1. V9Mn12InGa2 in I4/mmm: DFT (r2SCAN) max. atomic moment 3.05 μ_B, net magnetization 0.42 T, Fermi-level spin polarization magnitude 85 %
2. Ba2ScSi2O7Br in P4bm: hybrid DFT (HSE06) formation enthalpy -3.1 eV per atom
3. MgMn2Pd3 in P4/mmm: DFT (r2SCAN) net magnetization 0.00 T, Fermi-level spin polarization magnitude 0.00 %, FM stabilisation energy against the most favourable competing order -84 meV per magnetic atom
4. MoO(PO4) in P4/n: r2SCAN+U volume 12 Å^3/atom [lab value: MoO(PO4) (Cc): volume = 12.23 Å³/atom (300 K, diffraction)]
5. YZrO2N in Pna21: DFT (r2SCAN) mass per unit volume 5.75 g/cm^3, energy relative to the most stable decomposition products 91 meV atom⁻¹, cohesive energy per atom 7.13 eV per atom
6. Ag3As in Imm2: r2SCAN+rVV10 mass per unit volume 9.46 g/cm^3, cohesive energy per atom 3.03 eV per atom, electronic DOS g(EF) 0.218 per eV per atom
7. CoPd in Cmcm: DFT (r2SCAN) formation enthalpy 0.0 eV per atom
8. Co3Pd2O7 in P3: DFT (r2SCAN) mass per unit volume 7.13 g/cm^3, energy relative to the most stable decomposition products 71 meV atom⁻¹, cohesive energy per atom 4.48 eV per atom, electronic DOS g(EF) 0.24 per eV per atom
9. AuGaS2 in Ibam: r2SCAN+rVV10 net spin moment 0.0 Bohr magnetons per atom
10. AlB2-type UB2: DFT (r2SCAN) shear modulus G 213.7 GPa, Young's modulus of elasticity 476 GPa [lab value: shear modulus = 145.5 GPa (polycrystal, resonant ultrasound), Young's modulus = 316.3 GPa (polycrystal, resonant ultrasound)]
11. La2Mo2Te5 in C2/m: r2SCAN+rVV10 mass per unit volume 6.84 g/cm^3, energy relative to the most stable decomposition products 35 meV atom⁻¹, cohesive energy per atom 4.79 eV per atom, electronic DOS g(EF) 0.07 per eV per atom
12. MnCrF7 in C2: r2SCAN+U+rVV10 volume 12 Å^3/atom
13. Rh2Pd3Bi4 in P21/m: r2SCAN+rVV10 formation enthalpy -0.2 eV per atom
14. Mn4Si3 in Cmcm: DFT (r2SCAN) mass per unit volume 6.27 g/cm^3, energy relative to the most stable decomposition products 117 meV atom⁻¹, cohesive energy per atom 4.09 eV per atom, electronic DOS g(EF) 0.25 per eV per atom
15. FeIn2AlO6 in Pmmn: derived from the RPA on the spins' coupling (on r2SCAN+U's orbitals) EFM − E_AFM for the lowest antiparallel configuration (RPA) 87 meV per magnetic atom
16. TiTa2ON4 in Pmma: r2SCANh calculated minimum direct energy gap 2.00 eV, calculated fundamental gap including spin–orbit effects 1.99 eV, mass per unit volume 8.17 g/cm^3, energy relative to the most stable decomposition products 14 meV atom⁻¹
17. Hf3WN6 in Ibca: PET-MAD, harmonic, on a structure that the potential relaxed and DFT didn't wavenumber of the lowest-lying q = 0 optical phonon computed with an ML potential (negative for an unstable mode) 73 cm-1, highest zone-centre mode wavenumber from an ML force field neglecting LO/TO splitting 791 cm-1, phonon ω_min over cell-doubling q (ML potential, < 0 if imaginary) 60 cm-1, largest imaginary phonon frequency from a machine-learning potential (given as negative, 0 if none) 0 cm-1, upper limit of the phonon spectrum predicted by an ML potential 805 cm-1, ⟨ωph⟩ (ML potential) 377 cm-1
18. SrCaScO3Cl in P4/nmm: r2SCAN+rVV10 mass per unit volume 3.87 g/cm^3, energy relative to the most stable decomposition products 64 meV atom⁻¹, cohesive energy per atom 5.97 eV per atom
19. Ge3WN6 in P1: DFT (r2SCAN) formation enthalpy 0.0 eV per atom
20. K2SiN2 in P21/c: the learned potential PET-MAD, at its own relaxed structure and not DFT's MLIP-relaxed volume 16.10 Å^3/atom, MLIP formation energy (MLIP-relaxed structures) -0.599 eV per atom, ΔE_MLIP vs. competing phases (all phases MLIP-relaxed) 120 meV atom⁻¹
21. Al6B in Pmmm, no spin: DFT (r2SCAN) volume 15 Å^3/atom
22. PdRu2O4 in P-1: r2SCAN+U calculated minimum direct energy gap 0.79 eV
23. CrTc2O2F7 in C2/c: r2SCAN+U max. atomic moment 2.38 μ_B, FM stabilisation energy against the most favourable competing order -223 meV per magnetic atom
24. Ni2Zn2H in Cmce: DFT (r2SCAN) mass per unit volume 8.30 g/cm^3, cohesive energy per atom 3.00 eV per atom, electronic DOS g(EF) 0.371 per eV per atom